| Crystal | Symmetry | Case | experimental value | Theory | Remark | Result |
|---|---|---|---|---|---|---|
| Rb3NiO2 | P42/mnm | +2.25% uniaxial strain along [110], other dimensions held | - | HSE | - | largest local magnetic moment (spin contribution) 0.951 μB |
| CrB2 | Cmmm | spins parallel | - | GGA-PBEsol | - | magnetic moment per atom 0.25 μB per atom |
| AuCu4Mg3Zn | Fmm2 | - | - | PET-MAD-S 1.6 (machine-learned potential) | - | formation energy from the elements -0.13 eV per atom |
| Zr2MnIr2NiAl2 | P-4m2 | - | - | LDA | - | DOS near EF (about ±0.2 eV) 0.509 states/eV per atom |
| Ni4Nb2TaHfSi8 | I4mm | antiferromagnetic order between adjacent (110) planes | - | HSE | - | magnetic moment per atom 0.00 μB per atom |
| Zr4N3 | R3m | (0001)-plane biaxial strain: +1.6%, cell clamped out of plane | - | LDA | doubtful: the average over energy may be far from the value at the Fermi level itself, and can even change the other way | DOS near EF (about ±0.2 eV) 0.680 states/eV per atom |
| MnV11 | Immm | - | - | r2SCAN+rVV10 | - | volume per atom 12.9 Å3/atom |
| ordered Mg0.375Hg0.625S | R3m | pressure: 2 GPa | - | PET-OMAD-S (machine-learned potential) | - | volume per atom 23.4 Å3/atom |
| Cu3K2RbSb2 | R-3m | - | - | GGA-PBEsol | without LO-TO splitting | maximum zone-center phonon frequency (no LO-TO splitting) 253 cm-1 |
| HgIn4As4Se | R3m | - | - | HSE | - | calculated electronic band gap 0.28 eV |
| bismuth oxyiodide (BiOI) | - | 2D form, biaxial strain ε∥ = +1.5% | - | HSE06@PBE | - | calculated lowest direct band-gap energy E_dir 2.572 eV |
| GaCuZn2Se4 | Amm2 | - | - | GGA-PBEsol | - | formation energy from the elements -0.52 eV per atom |
| C6H4F8N2O6 | P-1 | ε_biax = -0.8% in the (100) plane | unstrained C6H4F8N2O6 (P-1): volume = 11.69 Å³/atom (293 K, diffraction) | HSE06+D3 | - | volume per atom 10.6 Å3/atom |
| Pd6RhMn | P4/mmm | - | - | LDA | doubtful | magnetic moment per atom 0.00 μB per atom |
| HfCrNaTe4 | Cm | - | - | r²SCAN | doubtful: the gap is so narrow that the bands may be inverted | hole conductivity effective mass (directional harmonic mean) 0.384 m0 |
| Gd2CN2O2 | P-3m1 | ε_biax = +0.75% in the (0001) plane | - | PBEsol+U | - | calculated electronic band gap 3.64 eV |
| BiSnIn | Pnma | - | - | MACE-MPA-0 (machine-learned potential) | - | volume per atom 30.1 Å3/atom |
| NaSb3O4Br2 | Amm2 | - | - | HSE | - | a-axis length 5.369 Å; b lattice parameter 5.381 Å; c-axis length 12.55 Å; ρ_calc 5.606 g/cc; mean nearest-neighbour (NN) spacing 2.372 Å |
| HgCd4Se2Te3 | R3m | [11-20] axis strained by +3.6%, remaining dimensions unchanged | - | GGA-PBEsol | - | strain energy Es 7.817 meV/atom; uniaxial stress (+ tensile, − compressive) 2.305 GPa |
| CBr3F3Ge | C2/m | pressure: 2 GPa | - | HSE06+D3 | - | me* 1.39 m0 |
| Ni3CoTi4 | Cm | Cm ordering, 25% unlike pairs | - | HSE | - | calculated electronic band gap 0.00 eV |
| TaNbW2 | Pmmm | - | - | r²SCAN | - | largest W–ligand distance in the first coordination shell 2.802 Å |
| Na2H2Te | C2/c | - | - | PET-OMat-S (machine-learned potential) | - | formation energy from the elements -0.56 eV per atom |
| RbPbCl3 | R-3 | +0.8% biaxial strain in the (11-20) plane | - | HSE | - | calculated electronic band gap 4.67 eV |
| AlNa2H5 | P4/mmm | - | - | AFQMC | - | cohesive energy (E_coh) 2.404 eV per atom |
| Tl2Cu3SeS | R3m | - | - | HSE | doubtful: it includes the strain energy of another functional's geometry | formation energy from the elements -0.21 eV per atom |
| Eu2PtCuAl4 | Amm2 | - | - | PBEsol+U+SOC | - | magnetic moment per atom 1.80 μB per atom |
| Be4CsAs2P | C2/m | - | - | PBEsol+SOC | - | DOS near EF (about ±0.2 eV) 0.057 states/eV per atom |
| InCo3Sc2 | P6_3/mmc | - | - | r²SCAN | - | elastic stiffness coefficient c13 77.67 GPa; elastic stiffness coefficient c33 153.8 GPa; elastic stiffness coefficient c44 12.62 GPa; largest local magnetic moment (spin contribution) 1.776 μB; Hill-averaged Poisson ratio 0.368; longitudinal sound speed in the polycrystalline material 4.851 km/s |
| As2SSe2 | R-3m | at 8 GPa | As2SSe2 (amorphous) at ambient pressure: optical gap = 1.62 eV (298 K, glass; edge at 15% transmission, 0.178 cm thick (absorption about 8 cm-1), optical transmission) | N12-SX | - | calculated electronic band gap 0.36 eV |
| HfSrSb2O8 | P-3m1 | - | - | HSE | - | calculated lowest direct band-gap energy E_dir 4.094 eV; optical transition energy (median) 9.646 eV |
| paraelectric thiourea (CH4N2S) | - | pressure: 2 GPa | - | r2SCAN+D3(BJ) | - | me* 1.32 m0 |